## fergusonite gadolinium orthoniobate, Re_Nb defect, doped with 12.5% rhenium
DFT (r2SCAN) results
total spin moment ms of the cell: 58 Bohr magnetons
maximum site-projected spin moment: 6.757 Bohr magnetons

## Mn-Co-Al compound MnCo₃Al₄ [No. 123], (110) surface plane, t_film = 10.0 Å
DFT (PBEsol) results
mean nearest-neighbor separation: 2.421 Å
separation of the film's two opposite outermost atomic planes: 8.226 Å
minimum distance between any two atoms: 2.366 Å

## Co-Ni-Cu compound Co₃Ni₃Cu [No. 176], (101̄0) surface plane, t_film = 11.3 Å
DFT (PBEsol) results
WF: 4.70 eV

## Pb2Cd2SnSe5 [R-3m]
LAK results
remark: doubtful: it includes the strain energy of another functional's geometry
formation energy: -0.58 eV/atom

## tin silicide SnSi₂ [No. 10], N_Si defect (site 2 of 4), 1 out of 16
DFT (r2SCAN) results
lattice parameter a: 7.298 Å
unit-cell parameter b: 4.024 Å
unit cell dimension c: 9.892 Å
⟨dNN⟩ (dopant site, 4-fold coordination): 2.227 Å
relative change in volume per atom: -1.774 %

## Y-Au-Ga compound YAu₂Ga₂ [No. 139], Zn_Ga defect, 1 out of 10
PET-OMAD-S (machine-learned potential) results
substitutional energy: 0.16 eV

## tungsten molybdenum vanadium telluride WMo₂VTe₈ [No. 1], neutral Te_Mo defect (site 2 of 2), 24-atom host supercell, chemical potentials taken from the elemental phases
DFT (r2SCAN) results
remark: doubtful: it includes the strain energy of another functional's geometry
defect formation energy: 2.77 eV

## Ag-Cu-Au-Sn compound AgCuAu₂Sn₂ [No. 67], (010) surface plane, t_film = 19.9 Å
DFT (PBEsol) results
WF: 4.60 eV

## NaAuO2 [P21/m], neutral Au interstitial, 32-atom cell
DFT (PBEsol) results
theoretical width of the largest electronic gap close to EF: 0.890 eV
theoretical E_gap (HOMO-LUMO): 0.000 eV

## Zr-Au-Cu compound ZrAuCu [No. 187], (112̄0) surface plane, t_film = 8.9 Å
r2SCAN+SOC results
remark: doubtful: it includes the strain energy of another functional's geometry
E_surf: 1.98 J/m²

## Hf-Au compound HfAu₅ [No. 12]
DFT (PBEsol) results
frequency of the lowest Γ-point optical mode (negative values denote imaginary frequencies): 58.94 cm-1

## Co-Pd-Ni compound CoPdNi₃ [No. 160], (112̄0) surface plane, t_film = 3.8 Å
DFT (PBEsol) results
E_surf: 2.38 J/m²

## hafnium germanide HfGe [No. 63]
DFT (r2SCAN) results
lattice parameter a: 3.754 Å
unit-cell parameter b: 10.03 Å
unit cell dimension c: 3.850 Å
theoretical density: 11.51 g/cm³
mean nearest-neighbor separation: 2.660 Å
minimum distance between any two atoms: 2.634 Å

## Na₂AgSbCl₆ [No. 146], neutral Vac_Na defect (site 1 of 2), 40-atom host supercell, chemical potentials taken from the elemental phases
r2SCAN+D4 results
defect formation energy: 3.82 eV

## V-Ni-Ga compound VNi₂Ga [No. 123], (110) surface plane, t_film = 5.6 Å
DFT-LDA results
WF: 4.61 eV

## Ti-Ag-Al compound Ti₅AgAl₄ [No. 123], neutral Vac_Ag defect, 40-atom host supercell, chemical potentials taken from the elemental phases
DFT (PBEsol) results
defect formation energy: 1.75 eV

## trigonal BaSi2 [P-3m1]
DFT (r2SCAN) results
volume per atom: 25.5 A^3/atom
experimental value: volume = 25.20 Å³/atom (diffraction)

## AlGaBi₂V₄O₁₆ [No. 1]
LAK results
remark: doubtful
effective mass of electrons: 2.57 m_0

## CaIrAl4Si2 [P4/mmm], In substituting for Si, 1 in 8
hybrid DFT (HSE06) results
substitutional energy: 0.75 eV

## Y₄CBi₂ [No. 69]
DFT (r2SCAN) results
DOS within ~0.4 eV of EF: 0.680 states/eV per atom

## Zn7Se6Te [Imm2]
DFT (r2SCAN) results
lattice parameter a: 4.055 Å
unit-cell parameter b: 28.38 Å
unit cell dimension c: 5.721 Å

## La2GeS5 [Pbam], (100) surface, 7.7 Å film
DFT (PBEsol) results
E_vac − E_CBM: 5.37 eV

## yttrium palladium silicide Y₃Pd₂Si₃ [No. 11]
DFT (r2SCAN) results
lattice parameter a: 4.256 Å
unit-cell parameter b: 14.19 Å
unit cell dimension c: 5.622 Å

## gallium aluminum arsenide GaAlAs₂ [No. 156], neutral Vac_As defect (site 5 of 6), 48 atoms/cell
r2SCAN+D3(BJ)-ATM results
remark: doubtful: the moment doesn't fit the electron count, so bands are partly filled on this k-mesh
total spin moment ms of the cell: 0.778 Bohr magnetons
maximum site-projected spin moment: 0.066 Bohr magnetons

## Ti₈N₄O [No. 115]
PBEsol+DMFT results
maximum long-time d-shell magnetic moment in the paramagnetic phase: 0.150 Bohr magnetons
maximum instantaneous local moment of a d shell: 1.588 Bohr magnetons

## silver zinc zirconium selenide Ag₂ZnZrSe₄ [No. 42]
hybrid DFT (HSE06) results
theoretical bandgap: 1.85 eV

## Sc-Hf-Zr-Zn compound ScHfZrZn₃ [No. 139]
PET-MAD-S 1.6 (machine-learned potential) results
bulk modulus: 95 GPa

## PtNiAgAl3 [P3m1], (11-20) surface, 7.2 Å film
EV93 results
remark: doubtful
DOS within ~0.2 eV of EF: 0.466 states/eV per atom

## Yb-Au compound YbAu₂ [No. 139], (110) surface plane, t_film = 10.3 Å
DFT (PBEsol) results
WF: 3.56 eV

## Mn2SnF6 [P-31m], (11-20) surface, 11.1 Å film
DFT (PBEsol) results
E_vac − E_VBM: 4.81 eV

## Ba2TiSe4, (100) film, about 7 Å thick (on the ordered crystal's own axes), with S for the outermost Se
hybrid DFT (HSE06) results
E_vac − E_CBM: 3.96 eV

## indium gallium arsenide InGa₃As₄ [No. 38]
DFT (PBEsol) results
formation energy: -0.19 eV/atom